Calculated properties

[r2SCAN] ordered W0.75Mo0.25O3 (space group I4mm, no. 107) (remark: doubtful: it includes the strain energy of another functional's geometry): ΔEf = -2.2 eV atom⁻¹
[SevenNet-l3i5 (machine-learned potential)] Zr3Si3N8 (space group R3, no. 146), -0.8% [0001] uniaxial strain: atomic volume = 12 Å^3/atom
[PBE0] MgScS2I (space group I-4m2, no. 119), biaxially strained by +1.5% in the (001) plane, cell otherwise fixed: calculated direct band gap = 3.876 eV
[r2SCAN] FeCr2Te4 (space group Fd-3m, no. 227): atomic volume = 26 Å^3/atom
[LDA] CrB-type YGe: mean density of states in a window of roughly ±0.2 eV centred on EF = 0.491 states/eV per atom, mean magnitude of the group velocity on the Fermi surface = 4.622 10⁵ m/s
[PET-MAD-S 1.6 (machine-learned potential)] C3GeSi6 (space group R3m, no. 160): ΔEf = 0.3 eV atom⁻¹
[optB88-vdW] Ba3ZrOsO7 (space group I4mm, no. 107) (remark: doubtful: it includes the strain energy of another functional's geometry): ΔEf = -3.0 eV atom⁻¹
[PBE+D3(BJ)] stannous oxide (space group Pmn21, no. 31), +0.5% [001] uniaxial strain: atomic volume = 19 Å^3/atom; vs experiment: unstrained SnO (P4/nmm): volume = 17.48 Å³/atom (diffraction)